Calculated properties

| Crystal | Symmetry | Case | Theory | Average volume per atom [Å3/atom] | measured |
|---|---|---|---|---|---|
| Au2Sc | I4/mmm | - | DFT (PBEsol) | 17.8 | - |
| Ru3Co2NiAl6 | Cmmm | - | PET-OMat-S (machine-learned potential) | 12.7 | - |
| Sn3GeSe4 | Pm | - | optB88-vdW | 28.0 | - |
| AlMn3Mg2Se8 | R-3m | (11-20) plane strained biaxially by +1% | MACE-MPA-0 (machine-learned potential) | 23.3 | - |
| Ta3Sn | Pm-3n | - | PET-OMat-S (machine-learned potential) | 18.8 | volume 18.36 Å³/atom (diffraction) |
| SnSiO4 | P2 | - | DFT (PBEsol) | 14.8 | - |
| AgCrO2 | C2/m | - | PBE+U | 12.5 | AgCrO2 (R-3m): volume 11.90 Å³/atom (diffraction) |
| SrLiN | P42/mmc | - | DFT (PBEsol) | 17.9 | - |
| α-quartz GeO2 | P3221 | - | rigid-ion Morse (force field) | 16.6 | volume 13.54 Å³/atom (298 K, diffraction) |
| CdTi2SnO6 | R3 | - | SevenNet-0 (machine-learned potential) | 13.0 | - |
| TaAlO4 | Cmc21 | (001) plane strained biaxially by -0.75% | DFT (PBEsol) | 11.8 | unstrained TaAlO4 (C2/m): volume 11.73 Å³/atom (diffraction) |
| WMoO5 | Amm2 | - | SevenNet-l3i5 (machine-learned potential) | 14.2 | - |
| Cs2TeCl3Br3 | R3m | - | DFT (PBEsol) | 33.7 | - |
| KNaCl2 | R-3m | - | LAK | 25.6 | - |
| InS | C2/m | (001) plane strained biaxially by +1% | r2SCAN+rVV10 | 23.4 | unstrained InS (Pnnm): volume 23.29 Å³/atom (diffraction) |
| CuCl | Fm-3m | - | MACE-MPA-0 (machine-learned potential) | 17.0 | CuCl (P63mc): volume 21.25 Å³/atom (diffraction) |
| ZrSi2C3 | P3m1 | - | r2SCAN+rVV10 | 11.4 | - |
| BiTlS2 | R-3m | - | PW91 | 27.6 | volume 26.59 Å³/atom (295 K, diffraction) |
| half-Heusler FeTaSb | F-43m | uniaxial [110] strain of -3% | DFT (PBE) | 17.4 | - |
| Ni3Nb4P8 | P-4m2 | - | DFT (PBE) | 14.1 | - |
| SnPb4S2Te3 | C2/m | (001) plane strained biaxially by +0.5% | DFT (PBEsol) | 30.1 | - |
| AlNbTiC | P-6m2 | uniaxial [0001] strain of +2% | PET-MAD-S 1.6 (machine-learned potential) | 14.3 | - |
| NbRu2IrO8 | Cmm2 | -1% uniaxial strain along [001] | DFT-LDA | 10.5 | - |
| PtZrS4 | P2/m | - | r2SCAN+D3(BJ) | 20.6 | - |